Compound & Space group & Case & Method & Result & expt. \\
\hline
ordered W0.5Mo0.5NCl & P-6m2 & at 5 GPa & PBE+D3(BJ) & a-axis lattice constant 2.949 Å; c-axis length 10.36 Å; D_calc 8.060 g/cm^3; avg. NN distance r_NN 2.267 Å; Cl-site bond length averaged over the 13 nearest neighbours 2.840 Å & - \\
tetragonal ZnV2O4 & - & -1.2% [110] uniaxial strain & PBE & a-axis lattice constant 5.893 Å; c-axis length 8.568 Å; D_calc 5.163 g/cm^3; avg. NN distance r_NN 1.978 Å; minimum distance from V to its nearest neighbors 2.008 Å; distance from V to its farthest first-shell neighbor 2.046 Å & unstrained ZnV2O4 (Fd-3m): density 5100 kg/m³; unstrained ZnV2O4 (I41/amd): a = 5.953, c = 8.374 Å (1.8 K, neutron powder diffraction) \\
SnFeGe & Ima2 & ferromagnetic (001) sheets with alternating magnetization & PBEsol & a-axis lattice constant 5.062 Å; b-axis length 6.187 Å; c-axis length 6.159 Å; D_calc 8.512 g/cm^3; avg. NN distance r_NN 2.590 Å & - \\
H2O & I41/amd & - & r2SCAN+D3(BJ) & a-axis lattice constant 4.613 Å; c-axis length 6.666 Å; D_calc 1.687 g/cm^3; avg. NN distance r_NN 0.983 Å; shortest interatomic distance involving H 0.983 Å & a = 4.8, c = 6.99 Å (ice VIII, 110 K), density 1.5 g/cm³ (ice VIII, 98 K, quenched, metastable at 1 atm, X-ray diffraction) \\
W2Mo & Cmme & biaxially strained by +1.2% in the (001) plane & r²SCAN & a-axis lattice constant 3.206 Å; b-axis length 4.546 Å; c-axis length 13.27 Å; D_calc 15.93 g/cm^3; avg. NN distance r_NN 2.728 Å; minimum distance from W to its nearest neighbors 2.728 Å & - \\
hexagonal BN & - & at 2 GPa & r2SCAN+rVV10 & a-axis lattice constant 2.497 Å; c-axis length 6.282 Å; D_calc 2.430 g/cm^3; avg. NN distance r_NN 1.442 Å; minimum distance from B to its nearest neighbors 1.442 Å; distance from B to its farthest first-shell neighbor 1.442 Å & BN (hexagonal (layered), P63/mmc) at ambient pressure: a = 2.504, c = 6.661 Å; BN (hexagonal, P63/mmc) at ambient pressure: density 2.3 g/cm³ (theoretical full density) \\
CdGeNAs & P3m1 & - & PBE & a-axis lattice constant 3.801 Å; c-axis length 6.420 Å; D_calc 5.663 g/cm^3; avg. NN distance r_NN 2.115 Å & - \\
CuBiF4 & R-3m & - & r²SCAN & a-axis lattice constant 4.052 Å; c-axis length 17.78 Å; D_calc 6.868 g/cm^3; avg. NN distance r_NN 2.295 Å & - \\
cubic BaTiO3 & Pm-3m & -1.2% biaxial strain in the (111) plane & PBE & a-axis lattice constant 4.006 Å; D_calc 6.025 g/cm^3; avg. NN distance r_NN 2.165 Å; minimum distance from Ba to its nearest neighbors 2.815 Å; distance from Ba to its farthest first-shell neighbor 2.850 Å; ε_⊥ (normal to the (111) plane) 0.640 % & unstrained BaTiO3 (cubic perovskite, Pm-3m): a = 4.01 Å; unstrained BaTiO3 (cubic, Pm-3m): density 6.02 g/cm³ \\
ordered In0.5Ga0.5As & P3m1 & biaxially strained by +0.75% in the (11-20) plane & r²SCAN & a-axis lattice constant 4.170 Å; c-axis length 6.915 Å; D_calc 5.366 g/cm^3; avg. NN distance r_NN 2.515 Å; minimum distance from In to its nearest neighbors 2.599 Å; distance from In to its farthest first-shell neighbor 2.661 Å & - \\
Pb3Si5C4 & P3m1 & at 12 GPa & PBEsol & a-axis lattice constant 3.231 Å; c-axis length 20.22 Å; D_calc 7.358 g/cm^3; avg. NN distance r_NN 2.016 Å; minimum distance from C to its nearest neighbors 1.613 Å; distance from C to its farthest first-shell neighbor 1.813 Å & - \\
rock-salt SnSb & Fm-3m & - & PBE & a-axis lattice constant 6.177 Å; D_calc 6.777 g/cm^3; avg. NN distance r_NN 3.088 Å & a = 6.142 Å (cubic B1), density 6.94 g/cm³ (B1) \\
KLaTi2O6 & P4/mmm & - & LDA & a-axis lattice constant 3.852 Å; c-axis length 7.747 Å; D_calc 5.342 g/cm^3; avg. NN distance r_NN 2.074 Å & - \\
Ni8GeSi7 & Pm & +3% biaxial strain in the (100) plane & r²SCAN & a-axis lattice constant 5.013 Å; b-axis length 3.428 Å; c-axis length 11.55 Å; D_calc 6.180 g/cm^3; avg. NN distance r_NN 2.286 Å; minimum distance from Ni to its nearest neighbors 2.272 Å & - \\
Eu5Al5Sn & P-6m2 & - & PBE+U & a-axis lattice constant 5.753 Å; c-axis length 10.64 Å & - \\
MgZnCl4 & P-4m2 & +1% uniaxial strain along [110] & r2SCAN+D3(BJ) & a-axis lattice constant 3.767 Å; D_calc 2.612 g/cm^3; avg. NN distance r_NN 2.308 Å; minimum distance from Zn to its nearest neighbors 2.285 Å; distance from Zn to its farthest first-shell neighbor 2.285 Å; mean transverse normal strain -0.518 % & - \\